DFT results

Calculations on the neutral In_i defect in InAlN2 [Cm] (36 atoms per supercell, pure elements as reference) with PBE+D3 (remark: doubtful: it includes the strain energy of another functional's geometry) yield a formation energy of 7.45 eV.

Calculations on WGeSi (110) [P4/mmm] (6.9-Å-thick slab) with PBEsol yield a surface energy of 2.20 J/m2.

With PBE+D3(BJ), we obtain for a sheet of In2TeSe an electron affinity of 3.82 eV.

With PBEsol, we obtain for the (001) surface of HfTiO4 [P21] (5.0 Å film) a mean distance to the nearest neighbour of 1.944 Å, a distance between the film's outermost nuclei of 4.385 Å and a shortest distance between two atoms of 1.898 Å.

With r2SCAN, we obtain for the Co_Fe defect (13-fold site) in Fe3C [Pnma] (site fraction 1/24) a density of states within about 0.4 eV of the Fermi level of 0.552 states/eV per atom, a spin polarisation near the Fermi level of -38.47 %, a net spin moment of the cell of 50.31 μB and a largest spin moment on one atom of 2.260 μB.

Calculations on the neutral V_O defect in Ba2TiSnO6 [Fm-3m] (30 atoms per supercell, pure elements as reference) with MACE-MPA-0 (machine-learned potential) yield a formation energy of 3.80 eV.

Calculations on Fe2Ni2AuCu [Pm] with r2SCAN (remark: doubtful: it includes the strain energy of another functional's geometry) yield a formation energy of 0.09 eV/atom.

With PBEsol, we obtain for Ga2Al4PAs5 [P3m1] an elastic constant C13 of 37.67 GPa, an elastic constant C33 of 145.6 GPa and an elastic constant C44 of 36.76 GPa.

With PW91, we obtain for Ta2NbGe6 [C222] a density of states within about 0.4 eV of the Fermi level of 0.344 states/eV per atom.

With EAM (force field), we obtain for CoNi3Ag4Cu8 [P3m1] a volume of 13.3 Å³/atom.

With PBEsol, we obtain for SnSiO4 [C2] a formation energy of -2.07 eV/atom.

Calculations on wurtzite HgS [P63mc] with PBEsol yield a lattice constant a of 4.155 Å and a lattice constant c of 6.775 Å.

With PET-OMAD-S+D3(BJ) (machine-learned potential), we obtain for Cd3ZnTe4 [Amm2] a volume of 31.4 Å³/atom.

Calculations on the (10-10) surface of TiNbAlC [P-3m1] (13.3 Å film) with PBEsol yield a surface energy of 2.99 J/m2.

With r2SCAN, we obtain for Ca2Cl3Br (11-20) [P-6m2] (11.8-Å-thick slab) a calculated band gap of 4.74 eV.

Calculations on a free-standing 2D crystal of BiSbSeTe2 [R3m] (1L nanosheet) with HSE06@PBE (remark: doubtful) yield an electron affinity of 4.22 eV.

Calculations on Au3In (001) [Pmmn] (10.2-Å-thick slab) with PET-OMAD-S (machine-learned potential) yield a surface energy of 0.65 J/m2.

Calculations on the Hf_Ti defect in ZrTiN2 [P4/mmm] (site fraction 1/8) with PBEsol yield a lattice constant a of 3.130 Å, a lattice constant c of 4.420 Å, a mean distance from the doped site to its 6 nearest neighbours of 2.226 Å and a change in volume per atom of 1.119 %.

With optB86b-vdW, we obtain for Pb4Ga2NbVO12 [I4/mmm] (remark: doubtful: the gap is so narrow that the bands may be inverted) a hole mass (harmonic mean over directions) of 0.435 m_e.

With MACE-MPA-0 (machine-learned potential), we obtain for Y3Au2 (100) [P4/mbm] (4.0-Å-thick slab) a surface energy of 1.03 J/m2.

With PBEsol, we obtain for KNaSb2O6 [R3] a mean electronic relative permittivity of 3.243, a long-wavelength refractive index (mean over directions) of 1.801 and a birefringence (extraordinary less ordinary index) of -0.210.

With PBEsol, we obtain for Co2Pd (001) [Immm] (11.9-Å-thick slab) a net magnetic moment of 1.33 μB/atom.

Calculations on LaGe2TaO8 [I-4m2] with r2SCAN yield a mean electron effective mass of 0.44 m_e.

With LDA, we obtain for NbSiC2 (10-10) [P63mc] (11.0-Å-thick slab) a calculated band gap of 0.00 eV.

Calculations on a free-standing 2D crystal of MoAsF [R3m] (1L nanosheet) with HSE03 (remark: doubtful) yield an electron affinity of 4.40 eV.

With r2SCAN, we obtain for alpha-PbO2 (100) [Pbcn] (7.6-Å-thick slab) an ionization energy of 8.03 eV.

With optB86b-vdW, we obtain for a neutral B vacancy in w-BN [P63mc] (48-atom cell) a net spin moment of the cell of 3 μB and a largest spin moment on one atom of 0.430 μB.

Calculations on Pd6GeSi2 [P-62m] with PBEsol yield a lowest optical phonon at the zone centre (negative if imaginary) of 43.40 cm⁻¹.

In experiments on HfN (Fm-3m), the shear modulus is 174 GPa (rock salt), the Young's modulus is 411 GPa (rock salt), the C11 is 679 GPa (rock salt), the C12 is 119 GPa (rock salt) and the C44 is 150 GPa (295 K, neutron scattering). With r2SCAN, we obtain for rocksalt HfN [Fm-3m] a density of states within about 0.4 eV of the Fermi level of 0.292 states/eV per atom, a shear modulus (Hill average) of 167.7 GPa, a Young's modulus (Hill average) of 420.2 GPa, an elastic constant C11 of 622.0 GPa, an elastic constant C12 of 114.6 GPa and an elastic constant C44 of 126.3 GPa.

Calculations on W2MoSi6 (001) [C222] (6.6-Å-thick slab) with HSEsol yield a work function of 4.51 eV.

With PBEsol, we obtain for the (001) surface of WMo2Si6 [C222] (6.6 Å film) a surface energy of 2.26 J/m2.

With PBEsol, we obtain for the Al_Ge defect (next to 3 Ge and 1 Si) in Ge3Si2C [P3m1] (site fraction 1/12) a lattice constant a of 3.680 Å, a lattice constant c of 9.336 Å, a mean distance from the doped site to its 4 nearest neighbours of 2.401 Å and a change in volume per atom of -0.282 %.